We ran PET-OMAD-S (machine-learned potential) on trirutile ZnSb2O6 and found that its volume is 11.5 Å³/atom. Experimentally, ZnSb2O6 (P42/mnm) has a volume of 11.19 Å³/atom (diffraction).

We ran DFT (PBEsol) on the (001) surface of PbI2 (space group P42/mnm) (11.8 Å film) and found that its electron affinity is 4.01 eV.

When neutral fluorine in an interstitial position (F_i) in tetragonal AgThPO (space group P4/nmm, No. 129) (32-atom supercell, referenced to the pure elements) is calculated with DFT (r2SCAN), the formation energy is -1.49 eV.

We ran DFT (PBEsol) on orthorhombic Pd3Ti2(001) surface (space group Cmcm, No. 63) (4.6 Å thick) and found that its density of states within about 0.2 eV of the Fermi level is 0.969 states/eV per atom.

We ran DFT (r2SCAN) on orthorhombic InAgS2(010) surface (space group Pna2_1, No. 33) (4.1 Å thick) and found that its ionization energy is 6.17 eV.

We ran PBE+D3(BJ) on S substituting for P (site 4 of 5) in Ga3Al2P5 (space group Cm) (1 in 15) (remark: doubtful: it includes the strain energy of another functional's geometry) and found that its substitution energy is 0.33 eV.

When a nanosheet of beta-GaSe (space group P6_3/mmc, No. 194) (2-layer-thick film) is calculated with PBE+D4, the ionization energy is 5.47 eV. When GaSe (P-6m2) is measured, the ionisation energy is 5.4 eV (ultraviolet photoemission in ultrahigh vacuum).

We ran DFT-LDA on orthorhombic HgCd2STe2(010) surface (space group Imm2, No. 44) (6.7 Å thick) and found that its computed smallest direct gap is 1.002 eV.

We ran DFT (PBE) on orthorhombic SnPbSSe (space group Pmm2, No. 25) and found that its lattice constant a is 4.238 Å, its lattice constant b is 6.033 Å and its lattice constant c is 4.421 Å.

We ran HSE06@PBE on a nanosheet of SnSb2Te4 and found that its computed widest gap near the Fermi level is 0.875 eV and its computed gap between filled and empty levels is 0.875 eV.

We ran DFT (PBE) on rhombohedral ZnMgO2(10-10) surface (space group R-3m, No. 166) (4.4 Å thick) and found that its electron affinity is 3.28 eV.

We ran DFT (PBEsol) on orthorhombic SnSi2CGe2(100) surface (space group Imm2, No. 44) (3.6 Å thick) and found that its mean distance to the nearest neighbour is 2.128 Å, its distance between the film's outermost nuclei is 4.652 Å and its shortest distance between two atoms is 1.781 Å.